Co<sub>3</sub>Ni<sub>2</sub>Cu (No. 164), Fe dopant on a Co site (FeCo) (next to 9 Co and 3 Ni), 16.7% Fe by GGA-PBE → lattice parameter along the a axis 2.500 Å, c-axis lattice parameter 12.30 Å, ⟨d⟩ from the doped site to its 12 NNs 2.511 Å, relative change in mean atomic volume 0.698 %
MgZnO2 (P3m1), In substituting for Zn, 1 in 9 by r2SCAN meta-GGA → lattice parameter along the a axis 3.286 Å, c-axis lattice parameter 5.187 Å, ⟨d⟩ from the doped site to its 4 NNs 2.105 Å, relative change in mean atomic volume 2.550 %
Be3PBi (Pmm2) by GGA-PBE → lattice parameter along the a axis 3.639 Å, unit cell dimension b 3.859 Å, c-axis lattice parameter 5.864 Å, theoretical density 5.384 g/cm3, nearest-neighbor distance averaged over all atoms 2.279 Å, average distance from Bi to its 6 nearest neighbors 2.567 Å
D022 ZrAl3 (I4/mmm), Hg substituting for Al (site 2 of 2), 1 in 27 by GGA-PBE → lattice parameter along the a axis 3.971 Å, c-axis lattice parameter 9.054 Å, ⟨d⟩ from the doped site to its 12 NNs 2.972 Å, relative change in mean atomic volume 0.886 %
NiO (R-3m), Cu substituting for Ni, 1 in 14 by GGA-PBEsol → lattice parameter along the a axis 2.924 Å, c-axis lattice parameter 7.105 Å, ⟨d⟩ from the doped site to its 6 NNs 2.124 Å, relative change in mean atomic volume 0.310 %
LaYNb2O8 (C2), Mo substituting for Nb (site 2 of 2), 1 in 4 by DFT-LDA → lattice parameter along the a axis 7.031 Å, unit cell dimension b 11.01 Å, c-axis lattice parameter 5.057 Å, ⟨d⟩ from the doped site to its 4 NNs 1.859 Å, relative change in mean atomic volume -0.232 %
Sn<sub>3</sub>SiGe<sub>4</sub> (No. 8), Bi dopant on a Sn site (BiSn) (site 1 of 3), 1 in 12 by GGA-PBE → lattice parameter along the a axis 15.78 Å, unit cell dimension b 4.319 Å, c-axis lattice parameter 7.458 Å, ⟨d⟩ from the doped site to its 4 NNs 2.826 Å, relative change in mean atomic volume 0.996 %
GeSi<sub>2</sub>N<sub>4</sub> (No. 11) by GGA-PBE → lattice parameter along the a axis 7.793 Å, unit cell dimension b 2.985 Å, c-axis lattice parameter 7.824 Å
LuSc<sub>2</sub>N<sub>3</sub> (No. 12) by GGA-PBE → lattice parameter along the a axis 5.647 Å, unit cell dimension b 9.770 Å, c-axis lattice parameter 3.254 Å
In<sub>6</sub>Te<sub>7</sub>Se (No. 160), far pair by r²SCAN+D3(BJ) → lattice parameter along the a axis 8.497 Å, c-axis lattice parameter 40.59 Å, d<sub>min</sub>(Se–Se) 5.983 Å
PtNiGe (No. 119), Zn dopant on a Ni site (ZnNi), 12.5% Zn by GGA-PBE → lattice parameter along the a axis 3.826 Å, c-axis lattice parameter 6.448 Å, ⟨d⟩ from the doped site to its 8 NNs 2.632 Å, relative change in mean atomic volume 1.619 %
Ti<sub>4</sub>Si<sub>3</sub>Ge (No. 69) by r2SCAN meta-GGA → lattice parameter along the a axis 7.284 Å, unit cell dimension b 7.587 Å, c-axis lattice parameter 8.566 Å
WTaSeTe<sub>3</sub> (No. 6) by GGA-PBEsol → lattice parameter along the a axis 6.301 Å, unit cell dimension b 3.426 Å, c-axis lattice parameter 13.34 Å, theoretical density 9.537 g/cm3, nearest-neighbor distance averaged over all atoms 2.693 Å, lattice angle β of the conventional cell 90.58 degrees
CdHgBe<sub>2</sub>S<sub>4</sub> (No. 156) by GGA-PBEsol → lattice parameter along the a axis 3.730 Å, c-axis lattice parameter 12.75 Å, theoretical density 4.964 g/cm3, nearest-neighbor distance averaged over all atoms 2.230 Å, minimum nearest-neighbour distance 2.047 Å
Ti<sub>2</sub>CN (No. 2) by GGA-PBEsol → lattice parameter along the a axis 3.004 Å, unit cell dimension b 5.201 Å, c-axis lattice parameter 5.204 Å
TiWTa<sub>4</sub>Al<sub>18</sub> (No. 65) by GGA-PBEsol → lattice parameter along the a axis 8.471 Å, unit cell dimension b 16.18 Å, c-axis lattice parameter 5.398 Å
beta-GaS (No. 194) by PBE+D3(BJ) → lattice parameter along the a axis 3.591 Å, c-axis lattice parameter 15.45 Å, theoretical density 3.920 g/cm3, nearest-neighbor distance averaged over all atoms 2.341 Å, mean interlayer distance 7.723 Å; vs expt.: a = 3.57, c = 15.4 Å (hexagonal), density = 3.86 g/cm³ (hexagonal (lamellar))
HfZrCN (No. 160) by r2SCAN meta-GGA → lattice parameter along the a axis 3.259 Å, c-axis lattice parameter 16.02 Å
bcc Fe, substitutional Zn (ZnFe), 1 in 32 by GGA-PBEsol → lattice parameter along the a axis 2.791 Å, ⟨d⟩ from the doped site to its 8 NNs 2.458 Å, relative change in mean atomic volume 0.489 %
PbS, atomically thin sheet by GGA-PBE → lattice parameter along the a axis 3.939 Å, nearest-neighbor distance averaged over all atoms 2.693 Å, thickness between the outermost atoms 1.442 Å, average distance from S to its 3 nearest neighbors 2.693 Å
CsI<sub>3</sub> (No. 62) by GGA-PBEsol → lattice parameter along the a axis 10.83 Å, unit cell dimension b 6.779 Å, c-axis lattice parameter 10.07 Å; vs expt.: a = 11.09, b = 6.86, c = 9.98 Å (diffraction, on the paper's own axes)
Ga<sub>8</sub>Se<sub>5</sub>S<sub>3</sub> (No. 1) by PBE+D3(BJ) → lattice parameter along the a axis 3.715 Å, unit cell dimension b 6.432 Å, c-axis lattice parameter 16.23 Å
Rh, (111) film, about 9 Å thick by GGA-PBE → lattice parameter along the a axis 2.708 Å, nearest-neighbor distance averaged over all atoms 2.681 Å, thickness between the outermost atoms 6.540 Å
chalcopyrite ZnGeAs<sub>2</sub> (No. 122), Se dopant on an As site (SeAs), 1 in 16 by GGA-PBE → lattice parameter along the a axis 5.778 Å, c-axis lattice parameter 11.39 Å, ⟨d⟩ from the doped site to its 4 NNs 2.579 Å, relative change in mean atomic volume 1.121 %